Simulation summary

Q: What does PET-OMAD-S (machine-learned potential) give for IrGaAl₄ intermetallic [I4₁/amd]?
A: The average volume per atom is 17.5 Å^3/atom.

Task: estimate the HSE06 hybrid DFT result for NbMo₃Co₃ intermetallic [P-6m2].
Answer: average volume per atom 13.2 Å^3/atom

Q: What does MACE-MPA-0 (machine-learned potential) give for Ti₂In₃Al₃ intermetallic [Pmmm]?
A: The average volume per atom is 18.3 Å^3/atom.

Task: estimate the DFT (PBEsol) result for PdAu₂Sn₄ intermetallic [C2/m].
Answer: average volume per atom 22.6 Å^3/atom

Q: What does r2SCAN meta-GGA give for Ba₂As (barium arsenide) [I4/mmm]?
A: The average volume per atom is 38.0 Å^3/atom.
In the lab, Ba2As (I4/mmm) shows a volume of 38.07 Å³/atom (diffraction).

Task: estimate the PET-OMat-S (machine-learned potential) result for KAuCl₄ (potassium gold chloride) [P2₁/c].
Answer: average volume per atom 31.3 Å^3/atom
In the lab, KAuCl4 (P21/c) shows a volume of 27.61 Å³/atom (diffraction).

Q: What does r2SCAN meta-GGA give for Ag₇Cu₃ intermetallic [P4/mmm]?
A: The average volume per atom is 15.5 Å^3/atom.

Task: estimate the r2SCAN meta-GGA result for BaSbP₂ [C2/m].
Answer: average volume per atom 28.0 Å^3/atom

Q: What does PET-MAD-S 1.6 (machine-learned potential) give for Lu₃ScNb₄Si₄ (lutetium scandium niobium silicide) [I4mm]?
A: The average volume per atom is 19.3 Å^3/atom.

Task: estimate the DFT (PBEsol) result for AuGeP2 [I-42d].
Answer: average volume per atom 20.5 Å^3/atom

Task: estimate the WC result for LiYS₂ (lithium yttrium sulfide) [R-3m].
Answer: average volume per atom 19.7 Å^3/atom

Task: estimate the MACE-MPA-0 (machine-learned potential) result for Rh₂AgSi (rhodium silver silicide) [P4/mmm].
Answer: average volume per atom 14.5 Å^3/atom

Q: What does DFT (PBEsol) give for Fe₂Sc₄Si₃Ge [Cm]?
A: The average volume per atom is 15.8 Å^3/atom.

Task: estimate the r2SCAN meta-GGA result for TaNi2Ge3 [P4/mmm].
Answer: average volume per atom 14.0 Å^3/atom

Q: What does PET-OMAD-S+D3(BJ) (machine-learned potential) give for Rb₂ZnGe (rubidium zinc germanide) [Cmcm]?
A: The average volume per atom is 31.1 Å^3/atom.

Q: What does r2SCAN meta-GGA give for CaMgS2 [Pmmn]?
A: The average volume per atom is 21.5 Å^3/atom.

Q: What does r2SCAN meta-GGA give for Ti₃Ru₂ intermetallic [P4/mmm]?
A: The average volume per atom is 14.9 Å^3/atom.

Q: What does r2SCAN meta-GGA give for Ag4Sn [I4/m]?
A: The average volume per atom is 18.5 Å^3/atom.

Q: What does HSE06 hybrid DFT give for Ag₂CdGeS₂Se₂ [Fmm2]?
A: The average volume per atom is 24.9 Å^3/atom.

Task: estimate the HSE06 hybrid DFT result for CrPt₄ intermetallic [I4/m].
Answer: average volume per atom 15.2 Å^3/atom

Q: What does MACE-MPA-0 (machine-learned potential) give for K3MgZn2As3O12 [C2]?
A: The average volume per atom is 18.1 Å^3/atom.

Q: What does MACE-MPA-0 (machine-learned potential) give for Zr₄SeS₃ [I4mm]?
A: The average volume per atom is 19.0 Å^3/atom.

Task: estimate the HSE06 hybrid DFT result for Ru2TaNbC3 [P-1].
Answer: average volume per atom 11.6 Å^3/atom

Task: estimate the r2SCAN+D3(BJ) result for TaHf2S4Te2 [Cm].
Answer: average volume per atom 24.1 Å^3/atom

Q: What does DFT (PBEsol) give for Ti₂Co intermetallic [I4/mmm] (remark: doubtful: it relaxed to a cell whose proportions differ from the given one's by over 8%)?
A: The average volume per atom is 13.7 Å^3/atom.
Experiment gives Ti2Co (Fd-3m) a volume of 12.70 Å³/atom (diffraction).

Q: What does MACE-MPA-0 (machine-learned potential) give for α-WB [I41/amd]?
A: The average volume per atom is 10.5 Å^3/atom.
Experimentally, it has a volume of 10.27 Å³/atom (diffraction).

Task: estimate the r2SCAN meta-GGA result for Nb₄MoGe₃ (niobium molybdenum germanide) [I4/mcm].
Answer: average volume per atom 16.3 Å^3/atom

Q: What does r2SCAN+D3(BJ) give for Hf2Zr2SeS3Te4 [Cm]?
A: The average volume per atom is 26.8 Å^3/atom.

Task: estimate the PET-OMat-S (machine-learned potential) result for Tl2TeCl4Br2 [I4/m].
Answer: average volume per atom 33.4 Å^3/atom

Q: What does r2SCAN meta-GGA give for Hf3TiS8 [R-3m]?
A: The average volume per atom is 22.2 Å^3/atom.

Q: What does DFT (PBEsol) give for TiPdAu intermetallic [I4mm]?
A: The average volume per atom is 15.6 Å^3/atom.

Q: What does DFT-LDA give for MgCd₂ZnTe₄ (magnesium cadmium zinc telluride) [Cm]?
A: The average volume per atom is 31.8 Å^3/atom.